Task: estimate the GFN1-xTB (tight binding) result for ordered Ge₀.₂₅Si₀.₇₅ (space group P2/m) (+2.4% biaxial strain in the (001) plane, other dimensions held) (remark: without LO-TO splitting).
Answer: maximum zone-center phonon frequency (no LO-TO splitting) 409 cm-1
Measurements on Ge0.25Si0.75 (diamond-type random alloy, Fd-3m) find a highest zone-centre phonon of 502 cm⁻¹ (film, 300 K, Raman scattering).